DFT results

ZnSiAsP [#9] by r2SCAN -> volume per atom 20 A^3/atom
Ca2Pd3O8 [R-3m] by r2SCAN -> volume per atom 13 A^3/atom
MoN (molybdenum mononitride) [#194] by r2SCAN -> volume per atom 10 A^3/atom; vs experimental value: MoN (P63mc): volume 10.01 Å³/atom (diffraction)
AlGeP [P3m1] by r2SCAN -> volume per atom 21 A^3/atom
Cu2HgSnTe3S [#8] by r²SCAN+rVV10 -> volume per atom 27 A^3/atom
KMnP [P4/nmm] by r2SCAN -> volume per atom 23 A^3/atom; vs experimental value: volume 22.77 Å³/atom (diffraction)
beta-PrZnPO [R-3m] by r2SCAN -> volume per atom 18 A^3/atom
NaFe(SO4)F·2H2O [P21/m] by r²SCAN+U -> volume per atom 10 A^3/atom
YbTaO4 [P2/c] by r2SCAN -> volume per atom 12 A^3/atom; vs experimental value: volume 11.96 Å³/atom (diffraction)
Ca2Zr3O8 [#12] by r2SCAN -> volume per atom 14 A^3/atom
CdGaSbTe [#160] by r²SCAN+rVV10 -> volume per atom 31 A^3/atom
AgMgF3 [#167] by r2SCAN -> volume per atom 12 A^3/atom